{"compound": "wolframite-type NiWO4", "system": "+3% biaxial strain in the (100) plane, other dimensions held", "method": "vdW-DF2", "remark": "not the ground state", "largest local magnetic moment (spin contribution) [Bohr magnetons]": 1.589, "strain energy [meV atom⁻¹]": 20.05, "mean in-plane normal stress in the tension-positive convention [GPa]": 9.014, "experiment": "unstrained NiWO4 (P2/c): ordered moment = 2.25 μB (single crystal, for Ni, single-crystal neutron diffraction)"}
{"compound": "monoclinic Na2CrOCl5", "space_group": "#8", "method": "vdW-DF-cx", "largest local magnetic moment (spin contribution) [Bohr magnetons]": 1.066}
{"compound": "monoclinic Ni2As2O7", "space_group": "#12", "system": "at 15 GPa", "method": "mBEEF", "largest local magnetic moment (spin contribution) [Bohr magnetons]": 1.701}
{"compound": "stannite-type CuMn2InSe4", "method": "DFT-LDA", "largest local magnetic moment (spin contribution) [Bohr magnetons]": 4.547}
{"compound": "tetragonal K2FeGeTe4", "space_group": "#121", "system": "+1% uniaxial strain along [001]", "method": "r2SCAN meta-GGA", "largest local magnetic moment (spin contribution) [Bohr magnetons]": 3.521, "strain energy [meV atom⁻¹]": 0.593, "uniaxial stress (tension positive) [GPa]": 0.567}
{"compound": "VH4O2Cl2", "space_group": "C2/m", "method": "LDA+U", "remark": "not the ground state", "largest local magnetic moment (spin contribution) [Bohr magnetons]": 2.176}
{"compound": "tetragonal NaTbO2", "space_group": "#141", "system": "+0.5% biaxial strain in the (001) plane", "method": "r2SCAN meta-GGA", "largest local magnetic moment (spin contribution) [Bohr magnetons]": 5.883, "strain energy [meV atom⁻¹]": 0.516, "mean in-plane normal stress in the tension-positive convention [GPa]": 1.193}
{"compound": "tetragonal Cu2MnI4", "space_group": "#121", "method": "DFT-LDA", "largest local magnetic moment (spin contribution) [Bohr magnetons]": 4.598}
{"compound": "SnVS3Se", "space_group": "P3m1", "method": "r2SCAN+SOC", "largest local magnetic moment (spin contribution) [Bohr magnetons]": 1.358, "magnitude of the largest atomic orbital magnetic moment [Bohr magnetons]": 0.021}
{"compound": "hexagonal VTe2", "space_group": "#187", "system": "+2% biaxial strain in the (0001) plane, other dimensions held", "method": "r2SCAN meta-GGA", "largest local magnetic moment (spin contribution) [Bohr magnetons]": 1.251}
{"compound": "monoclinic CoFBr", "space_group": "#11", "method": "HSE06 hybrid DFT", "largest local magnetic moment (spin contribution) [Bohr magnetons]": 2.722}
{"compound": "cubic SrPbFeNbO6", "space_group": "#216", "method": "PBEsol+U", "remark": "not the ground state", "largest local magnetic moment (spin contribution) [Bohr magnetons]": 4.388}